Relaxed structures from a DFT study of C on Zn's site in ZnSe (F-43m); neutral

They can include metastable forms, forms that only their symmetry keeps from distorting, and reference structures, such as a clean host or a free molecule. Many lattices were held, and may come from another functional.

A supercell with the defect (1 C, 32 Se and 31 Zn atoms), relaxed in r2SCAN:
64
Lattice="0 11.3337 0 -11.3337 0 0 0 0 11.3337" pbc="T T T"
Zn -8.528 2.804 -0.001
Zn -2.804 2.803 0.002
Zn -5.666 5.665 0.001
Zn 0.001 5.666 0
Zn -8.527 8.526 0.002
Zn -2.805 8.526 0
Zn -5.666 11.332 0.001
C 0.001 11.331 0.001
Se -9.995 1.336 1.338
Se -1.338 9.992 1.34
Se -4.248 1.413 1.416
Se -7.096 4.235 1.411
Se -1.414 4.248 1.415
Se -9.918 7.082 1.416
Se -4.236 7.094 1.411
Se -7.083 9.916 1.416
Zn -5.669 2.83 2.833
Zn -0.001 2.803 2.805
Zn -8.5 5.661 2.833
Zn -2.832 5.668 2.834
Zn -11.332 8.526 2.806
Zn -5.662 8.499 2.834
Zn -8.528 11.33 2.805
Zn -2.805 11.332 2.806
Se -7.096 1.408 4.237
Se -1.414 1.413 4.25
Se -9.923 4.234 4.237
Se -1.41 7.094 4.238
Se -9.918 9.916 4.25
Se -4.236 9.922 4.238
Se -4.248 4.247 4.25
Se -7.084 7.082 4.25
Zn -8.501 2.83 5.664
Zn -2.832 2.83 5.672
Zn -5.666 5.665 5.668
Zn 0.001 5.665 5.667
Zn -8.501 8.499 5.671
Zn -2.832 8.499 5.664
Zn -5.666 11.332 5.667
Zn 0.001 11.332 5.667
Se -9.918 1.413 7.085
Se -4.236 1.408 7.098
Se -7.084 4.247 7.085
Se -1.409 4.234 7.098
Se -9.923 7.095 7.098
Se -4.248 7.082 7.085
Se -7.096 9.922 7.098
Se -1.414 9.917 7.085
Zn -8.527 -0.001 8.529
Zn -11.332 2.803 8.529
Zn -5.662 2.83 8.502
Zn -8.5 5.668 8.502
Zn -2.831 5.661 8.502
Zn -5.669 8.499 8.502
Zn -0.001 8.527 8.529
Zn -2.804 11.33 8.53
Se -7.084 1.413 9.919
Se -9.918 4.248 9.919
Se -4.236 4.235 9.925
Se -7.096 7.095 9.924
Se -1.415 7.083 9.919
Se -4.249 9.917 9.92
Se -1.337 1.336 9.996
Se -9.994 9.994 9.996

A supercell with the defect (1 C, 108 Se and 107 Zn atoms), relaxed in r2SCAN:
216
Lattice="0 17.0006 0 -17.0006 0 0 0 0 17.0006" pbc="T T T"
Zn -11.331 0 0
Zn -5.67 0 0
C 0 0 0
Zn -8.5 2.832 0
Zn -2.802 2.801 0.002
Zn -11.347 5.653 0.003
Zn 0 5.669 0
Zn -14.168 8.5 0
Zn -8.5 8.5 0
Zn -2.833 8.5 0
Zn -5.653 11.347 0.003
Zn 0 11.331 0
Zn -14.199 14.199 0.002
Zn -8.5 14.168 0
Se -15.664 1.336 1.336
Se -1.336 15.665 1.336
Se -9.917 1.417 1.417
Se -4.248 1.414 1.413
Se -12.772 4.229 1.411
Se -7.081 4.248 1.415
Se -1.413 4.248 1.413
Se -15.583 7.084 1.417
Se -9.922 7.078 1.412
Se -4.248 7.081 1.415
Se -12.752 9.92 1.415
Se -7.078 9.923 1.412
Se -1.417 9.917 1.417
Se -15.587 12.753 1.413
Se -9.919 12.752 1.415
Se -4.229 12.772 1.411
Se -12.752 15.587 1.413
Se -7.083 15.584 1.417
Zn -8.5 0 2.833
Zn -2.802 0.002 2.802
Zn -11.341 2.831 2.831
Zn -5.665 2.832 2.832
Zn -0.002 2.801 2.802
Zn -14.17 5.66 2.831
Zn -8.501 5.666 2.83
Zn -2.832 5.664 2.832
Zn -11.334 8.499 2.83
Zn -5.666 8.501 2.83
Zn 0 8.5 2.833
Zn -14.169 11.336 2.832
Zn -8.499 11.334 2.83
Zn -2.831 11.34 2.831
Zn -16.999 14.199 2.802
Zn -11.336 14.169 2.832
Zn -5.66 14.169 2.831
Zn -14.199 16.999 2.802
Se -12.772 1.411 4.229
Se -7.081 1.415 4.248
Se -1.413 1.414 4.248
Se -15.59 4.229 4.229
Se -9.92 4.247 4.247
Se -4.249 4.249 4.249
Se -12.754 7.081 4.247
Se -7.083 7.084 4.248
Se -1.415 7.081 4.248
Se -15.585 9.92 4.248
Se -9.917 9.917 4.248
Se -4.247 9.92 4.247
Se -12.751 12.752 4.249
Se -7.081 12.754 4.247
Se -1.411 12.772 4.229
Se -15.587 15.587 4.248
Se -9.919 15.585 4.248
Se -4.229 15.59 4.229
Zn -11.347 0.003 5.653
Zn 0 0 5.67
Zn -14.17 2.831 5.66
Zn -8.501 2.83 5.666
Zn -2.832 2.832 5.665
Zn -16.997 5.653 5.653
Zn -11.336 5.665 5.665
Zn -5.667 5.666 5.667
Zn -14.17 8.499 5.666
Zn -8.5 8.5 5.666
Zn -2.83 8.501 5.666
Zn -11.334 11.334 5.667
Zn -5.665 11.335 5.665
Zn -0.003 11.347 5.653
Zn -14.169 14.169 5.665
Zn -8.499 14.17 5.666
Zn -2.831 14.169 5.66
Zn -5.653 16.997 5.653
Se -15.583 1.417 7.083
Se -9.922 1.413 7.078
Se -4.248 1.415 7.081
Se -12.754 4.247 7.081
Se -7.083 4.248 7.083
Se -1.415 4.248 7.081
Se -15.588 7.078 7.078
Se -9.918 7.083 7.082
Se -4.248 7.084 7.083
Se -12.752 9.917 7.083
Se -7.082 9.918 7.082
Se -1.412 9.923 7.078
Se -15.585 12.752 7.081
Se -9.917 12.753 7.083
Se -4.247 12.754 7.081
Se -12.752 15.585 7.081
Se -7.078 15.588 7.078
Se -1.417 15.584 7.083
Zn -14.168 0 8.5
Zn -8.5 0 8.5
Zn -2.833 0 8.5
Zn -11.334 2.83 8.499
Zn -5.666 2.83 8.501
Zn 0 2.832 8.5
Zn -14.17 5.666 8.499
Zn -8.5 5.666 8.5
Zn -2.83 5.666 8.501
Zn -11.335 8.5 8.5
Zn -5.666 8.5 8.5
Zn 0 8.5 8.5
Zn -14.17 11.334 8.501
Zn -8.5 11.334 8.5
Zn -2.83 11.334 8.499
Zn -11.334 14.17 8.501
Zn -5.666 14.17 8.499
Zn 0 14.168 8.5
Se -12.752 1.415 9.919
Se -7.078 1.413 9.922
Se -1.417 1.417 9.917
Se -15.585 4.248 9.919
Se -9.917 4.248 9.917
Se -4.247 4.247 9.92
Se -12.752 7.084 9.917
Se -7.082 7.083 9.918
Se -1.412 7.078 9.922
Se -15.588 9.923 9.922
Se -9.918 9.918 9.918
Se -4.248 9.917 9.917
Se -12.754 12.754 9.92
Se -7.083 12.753 9.917
Se -1.415 12.752 9.919
Se -15.583 15.584 9.917
Se -9.922 15.588 9.922
Se -4.248 15.585 9.919
Zn -5.653 0.003 11.347
Zn 0 0 11.331
Zn -14.169 2.832 11.336
Zn -8.499 2.83 11.334
Zn -2.831 2.831 11.341
Zn -11.334 5.666 11.334
Zn -5.665 5.665 11.336
Zn -0.003 5.653 11.347
Zn -14.17 8.501 11.334
Zn -8.5 8.5 11.335
Zn -2.83 8.499 11.334
Zn -16.997 11.347 11.347
Zn -11.336 11.335 11.336
Zn -5.667 11.334 11.334
Zn -14.17 14.169 11.341
Zn -8.501 14.17 11.334
Zn -2.832 14.169 11.336
Zn -11.347 16.997 11.347
Se -15.587 1.414 12.752
Se -9.919 1.415 12.752
Se -4.229 1.411 12.772
Se -12.751 4.249 12.751
Se -7.081 4.247 12.754
Se -1.411 4.229 12.772
Se -15.585 7.081 12.752
Se -9.917 7.084 12.752
Se -4.247 7.081 12.754
Se -12.754 9.92 12.754
Se -7.083 9.917 12.752
Se -1.415 9.92 12.752
Se -15.59 12.772 12.772
Se -9.92 12.754 12.754
Se -4.249 12.752 12.751
Se -12.772 15.59 12.772
Se -7.081 15.585 12.752
Se -1.413 15.587 12.752
Zn -14.199 0.002 14.199
Zn -8.5 0 14.168
Zn -16.999 2.801 14.199
Zn -11.336 2.832 14.169
Zn -5.66 2.831 14.17
Zn -14.169 5.664 14.169
Zn -8.499 5.666 14.17
Zn -2.831 5.66 14.17
Zn -11.334 8.501 14.17
Zn -5.666 8.499 14.17
Zn 0 8.5 14.168
Zn -14.17 11.34 14.17
Zn -8.501 11.334 14.17
Zn -2.832 11.336 14.169
Zn -11.341 14.169 14.17
Zn -5.665 14.169 14.169
Zn -0.002 14.199 14.199
Zn -2.802 16.999 14.199
Se -12.752 1.414 15.587
Se -7.083 1.417 15.583
Se -15.587 4.248 15.587
Se -9.919 4.248 15.585
Se -4.229 4.229 15.59
Se -12.752 7.081 15.585
Se -7.078 7.078 15.588
Se -1.417 7.084 15.583
Se -15.583 9.917 15.583
Se -9.922 9.923 15.588
Se -4.248 9.92 15.585
Se -12.772 12.772 15.59
Se -7.081 12.752 15.585
Se -1.413 12.753 15.587
Se -9.917 15.584 15.583
Se -4.248 15.587 15.587
Se -1.336 1.336 15.664
Se -15.664 15.665 15.664
Zn -14.199 2.801 16.999
Zn -5.653 5.653 16.997
Zn -11.347 11.347 16.997
Zn -2.802 14.199 16.999

A supercell with the defect (1 C, 32 Se and 31 Zn atoms), relaxed in HSE06 with r2SCAN's correction to the forces for the k-mesh:
64
Lattice="0 11.401 0 -11.401 0 0 0 0 11.401" pbc="T T T"
Zn -5.702 -0.001 0.001
C 0 -0.001 0.001
Zn -8.582 2.819 -0.001
Zn -2.82 2.818 0.003
Zn -5.702 5.7 0.002
Zn -0.001 5.7 0.001
Zn -8.583 8.581 0.003
Zn -2.821 8.581 0.001
Se -10.068 1.334 1.328
Se -1.332 10.069 1.333
Se -4.272 1.423 1.422
Se -7.139 4.261 1.416
Se -1.422 4.275 1.421
Se -9.977 7.129 1.422
Se -4.26 7.141 1.417
Se -7.126 9.979 1.422
Zn -2.821 -0.001 2.821
Zn -5.705 2.847 2.849
Zn -0.004 2.818 2.82
Zn -8.554 5.696 2.849
Zn -2.85 5.703 2.85
Zn -5.698 8.551 2.85
Zn -0.002 8.58 2.821
Zn -8.584 11.398 2.82
Se -7.14 1.419 4.258
Se -1.422 1.424 4.272
Se -9.983 4.262 4.259
Se -4.273 4.275 4.273
Se -7.126 7.128 4.273
Se -1.417 7.141 4.26
Se -9.978 9.979 4.272
Se -4.26 9.985 4.26
Zn -0.001 -0.001 5.701
Zn -8.554 2.848 5.697
Zn -2.849 2.847 5.705
Zn -5.702 5.7 5.701
Zn -0.002 5.7 5.702
Zn -8.553 8.551 5.705
Zn -2.85 8.551 5.698
Zn -5.703 11.4 5.702
Se -9.977 1.424 7.126
Se -4.258 1.419 7.14
Se -7.125 4.275 7.126
Se -1.416 4.261 7.14
Se -9.982 7.142 7.139
Se -4.273 7.128 7.126
Se -7.139 9.984 7.139
Se -1.422 9.98 7.126
Zn -8.582 0.001 8.581
Zn -5.697 2.848 8.554
Zn 0.001 2.819 8.583
Zn -8.553 5.703 8.553
Zn -2.849 5.696 8.554
Zn -5.705 8.551 8.553
Zn -0.003 8.581 8.583
Zn -2.82 11.398 8.584
Se -7.126 1.424 9.977
Se -9.977 4.276 9.977
Se -4.259 4.262 9.983
Se -7.139 7.142 9.982
Se -1.422 7.129 9.977
Se -4.272 9.979 9.978
Se -1.328 1.333 10.068
Se -10.067 10.072 10.067

A supercell with the defect (1 C, 32 Se and 31 Zn atoms), relaxed in PBEsol with r2SCAN's correction to the forces for the k-mesh:
64
Lattice="0 11.2805 0 -11.2805 0 0 0 0 11.2805" pbc="T T T"
Zn -8.492 2.788 0.002
Zn -2.791 2.788 0.001
Zn -5.642 5.639 0.001
Zn -0.001 5.639 0.001
Zn -8.492 8.49 0.001
Zn -2.791 8.49 0.002
Zn -5.642 11.279 0.001
C -0.001 11.279 0.001
Se -9.961 1.319 1.316
Se -1.316 9.964 1.316
Se -4.227 1.409 1.407
Se -7.064 4.217 1.401
Se -1.407 4.23 1.407
Se -9.871 7.053 1.407
Se -4.214 7.066 1.401
Se -7.05 9.874 1.407
Zn -8.492 -0.001 2.791
Zn -5.646 2.818 2.821
Zn -0.001 2.788 2.791
Zn -8.463 5.635 2.821
Zn -2.821 5.643 2.821
Zn -5.638 8.46 2.821
Zn -0.002 8.49 2.791
Zn -2.791 11.278 2.791
Se -7.064 1.404 4.214
Se -1.407 1.409 4.227
Se -9.877 4.217 4.214
Se -4.228 4.231 4.228
Se -7.05 7.053 4.228
Se -1.401 7.066 4.214
Se -9.871 9.874 4.227
Se -4.214 9.879 4.214
Zn -8.463 2.818 5.638
Zn -2.821 2.818 5.646
Zn -5.642 5.639 5.642
Zn -0.001 5.639 5.642
Zn -8.463 8.46 5.646
Zn -2.821 8.46 5.638
Zn -5.642 11.279 5.642
Zn -0.001 11.279 5.642
Se -9.871 1.409 7.05
Se -4.214 1.404 7.064
Se -7.05 4.231 7.05
Se -1.401 4.217 7.064
Se -9.877 7.066 7.064
Se -4.228 7.053 7.05
Se -7.064 9.879 7.064
Se -1.407 9.874 7.05
Zn -2.791 -0.001 8.492
Zn -5.638 2.818 8.463
Zn -0.002 2.788 8.492
Zn -8.463 5.643 8.463
Zn -2.821 5.635 8.463
Zn -5.646 8.46 8.463
Zn -0.001 8.49 8.492
Zn -8.492 11.278 8.492
Se -7.05 1.409 9.871
Se -9.871 4.23 9.871
Se -4.214 4.217 9.877
Se -7.064 7.066 9.877
Se -1.407 7.053 9.871
Se -4.227 9.874 9.871
Se -1.316 1.319 9.961
Se -9.961 9.964 9.961
